DFT results

Crystal; Symmetry; experiment; Theory; Result
rhombohedral MgS2O6; R-3, No. 148; -; DFT-HSE06; calculated band gap 6.7 eV
rhombohedral HgCd3; R-3m, No. 166; HgCd3 (phase not stated): formation enthalpy = -0.74 kcal/mol, or -0.00802 eV/atom; DFT-r2SCAN; ΔEf 0.0 eV/atom
tetragonal Mn2Ir4ZnGa; P4/mmm, No. 123; -; DFT-r2SCAN; "density ρ 15.31 g/cc; E_compound − E_competing phases 25 meV/atom; cohesive energy of the solid 5.32 eV/atom; electronic density of states at the Fermi level N(EF) 0.43 per eV per atom"
K2CoO3; Cmcm; -; r2SCAN+U; calculated lowest direct bandgap 1.00 eV
NaAg4GaO4; C2221; -; DFT-r2SCAN; E_compound − E_competing phases 23 meV/atom
chalcopyrite MnGeAs2; -; -; r2SCAN linear response; "magnon bandwidth from linear-response theory 42 meV; linear-response Curie–Weiss temperature ΘCW -454 K; spin-wave velocity vsw from linear-response theory 18.7 km s⁻¹"
alpha-PbO2-type SnO2; Pbcn, No. 60; -; r2SCAN+rVV10; net magnetic moment μ 0.0 Bohr magnetons per atom
monoclinic Lu2MgB4O10; P21/c, No. 14; -; DFT-r2SCAN; volume per atom 9 Å³ per atom
orthorhombic CrSbO4; Cmmm, No. 65; -; r2SCAN+rVV10; "density ρ 6.15 g/cc; E_compound − E_competing phases 10 meV/atom; cohesive energy of the solid 5.00 eV/atom"
Ti3O4F4; C2; -; r2SCAN+rVV10; ΔEf -3.5 eV/atom
LaLuAg2Au2; Imm2; -; DFT-r2SCAN; volume per atom 22 Å³ per atom
orthorhombic Cs2CuO2; Ibam, No. 72; Cs2CuO2 (I4/mmm): volume = 23.03 Å³/atom (diffraction); DFT-r2SCAN; volume per atom 23 Å³ per atom
rhombohedral Bi2SnTe4; R-3m, No. 166; density = 7.49 g/cm³ (trigonal, calculated from lattice parameters); DFT-PBE; "density ρ 7.06 g/cc; E_compound − E_competing phases -4 meV/atom; cohesive energy of the solid 2.81 eV/atom"
cubic Rb2AgRhCl6; Fm-3m, No. 225; -; HSEsol; net magnetic moment μ 0.0 Bohr magnetons per atom
tetragonal Cs2CuFeF6; I4/mmm, No. 139; -; r2SCAN+U; "largest atomic magnetic moment 4.03 μB; magnetisation μ0M 0.00 T; energy of the lowest non-ferromagnetic order relative to the ferromagnetic state -8.6 meV per magnetic atom"
orthorhombic CaSbF7; Imma, No. 74; -; DFT-HSE06; calculated band gap 6.3 eV
tetragonal MnCuSb; P4/nmm, No. 129; -; DFT-PBE; "density ρ 8.20 g/cc; E_compound − E_competing phases 30 meV/atom; cohesive energy of the solid 3.35 eV/atom; electronic density of states at the Fermi level N(EF) 0.48 per eV per atom"
PbMnTeO6; P312; -; DFT-PBE; "largest atomic magnetic moment 2.38 μB; magnetisation μ0M 0.00 T; energy of the lowest non-ferromagnetic order relative to the ferromagnetic state -12 meV per magnetic atom"
Li4SiO4; Cm; Li4SiO4 (P21/m): density = 2.39 g/cm³ (298 K); DFT-r2SCAN; "density ρ 2.42 g/cc; E_compound − E_competing phases 46 meV/atom; cohesive energy of the solid 4.99 eV/atom"
tetragonal CsNa2TaS4; I-42m, No. 121; -; DFT-HSE06; calculated lowest direct bandgap 3.56 eV
tetragonal TiOSe; P4/nmm, No. 129; -; r2SCAN+rVV10; net magnetic moment μ 0.0 Bohr magnetons per atom
orthorhombic RaCa2Bi2; Pnma, No. 62; -; r2SCAN+rVV10; ΔEf -1.0 eV/atom
orthorhombic LiLuGeO4; Cmcm, No. 63; -; DFT-r2SCAN; "density ρ 6.30 g/cc; E_compound − E_competing phases 36 meV/atom; cohesive energy of the solid 5.70 eV/atom"
orthorhombic Sc3Ni4Ge4; Immm, No. 71; -; DFT-r2SCAN; "shear modulus of elasticity 85 GPa; E 213 GPa"